First-principles data

At the r2SCAN+rVV10 level, Sr₂TiNbO₆ [I4/m, tetragonal] shows a density of states within about 0.2 eV of the Fermi energy of 0.215 states/eV per atom. At the DFT-LDA level, W2Ta3 [Fmmm] (on the lattice of W2Mo3) shows a density of states within about 0.2 eV of the Fermi energy of 0.726 states/eV per atom. At the DFT (PBE) level, Pt₄Pd₂Si₃ [Amm2, orthorhombic] (under +1.12% shear between [010] and [100]) shows a density of states within about 0.2 eV of the Fermi energy of 0.232 states/eV per atom, an energy relative to the unstrained structure of 0.471 meV atom⁻¹ and a τ of 0.922 GPa. At the DFT (PBEsol) level, TiWO4 [I-4m2] (-2.25% biaxial strain in the (001) plane) shows a density of states within about 0.2 eV of the Fermi energy of 0.253 states/eV per atom, an energy relative to the unstrained structure of 28.29 meV atom⁻¹ and a mean in-plane stress (negative in compression) of -19.45 GPa. According to DFT (PBE), O3-NaVS₂ (remark: not the ground state) has a density of states within about 0.2 eV of the Fermi energy of 1.038 states/eV per atom, a ⟨v_F⟩ of 0.813 10⁵ m/s, a spin polarization near the Fermi level of 99.92 % and a maximum local spin moment of 1.771 μB. At the SCAN level, SrCaAl2O6 [P4/mmm] (at 6 GPa) shows a density of states within about 0.2 eV of the Fermi energy of 0.602 states/eV per atom. At the RPBE level, Ni₃Cu₃Sn₂ [Pmm2, orthorhombic] shows a density of states within about 0.2 eV of the Fermi energy of 0.558 states/eV per atom. At the DFT (PBE) level, IrCo₂Ni [R-3m, rhombohedral] (same cell size and shape as FeCo₂Ni) (remark: doubtful) shows a density of states within about 0.2 eV of the Fermi energy of 1.405 states/eV per atom. According to rev-vdW-DF2, ordered W₀.₅Mo₀.₅ [Cmmm, orthorhombic] (under +3% shear between [100] and [001]) has a density of states within about 0.2 eV of the Fermi energy of 0.543 states/eV per atom, an energy relative to the unstrained structure of 5.536 meV atom⁻¹ and a τ of 3.760 GPa. At the DFT (PBE) level, V (vanadium) [Im-3m, cubic] (P = 5 GPa) shows a density of states within about 0.2 eV of the Fermi energy of 1.727 states/eV per atom, a ⟨v_F⟩ of 4.035 10⁵ m/s, an intraband plasma frequency ω_p (isotropic average) of 8.303 eV and an orientation-averaged ρλ product of 3.416 10⁻¹⁶ Ω m². Experiment gives V (Im-3m) at ambient pressure a plasma energy of 5.16 eV (Drude fit by eye to infrared optical constants). At the LAK level, CaCdSn₂ [P4/mmm, tetragonal] shows a density of states within about 0.2 eV of the Fermi energy of 0.425 states/eV per atom. According to DFT (PBEsol), TaWMoP₃ [R3, rhombohedral] has a density of states within about 0.2 eV of the Fermi energy of 0.482 states/eV per atom, an intraband plasma frequency ω_p (isotropic average) of 4.958 eV, an ω_p (basal plane) of 4.335 eV, an intraband plasma energy for polarisation parallel to the c axis of 6.013 eV, an orientation-averaged ρλ product of 10.98 10⁻¹⁶ Ω m² and a ρλ perpendicular to the c-axis of 13.10 10⁻¹⁶ Ω m². At the SCAN level, W₂Mo [P-3m1, trigonal] (+1.5% (0001) biaxial strain, out-of-plane dimension fixed) shows a density of states within about 0.2 eV of the Fermi energy of 0.455 states/eV per atom and a ⟨v_F⟩ of 8.242 10⁵ m/s. At the DFT (r2SCAN) level, TlScTe₂ [P4/mmm, tetragonal] (remark: doubtful) shows a density of states within about 0.2 eV of the Fermi energy of 0.550 states/eV per atom. At the DFT-LDA level, Ti4InAlN2 [P-6m2] (+2.4% biaxial strain in the (11-20) plane) shows a density of states within about 0.2 eV of the Fermi energy of 0.504 states/eV per atom. At the vdW-DF2 level, NiAg [R-3m, rhombohedral] (same cell size and shape as NiCu) (remark: doubtful) shows a density of states within about 0.2 eV of the Fermi energy of 0.801 states/eV per atom and a spin polarization near the Fermi level of -26.22 %.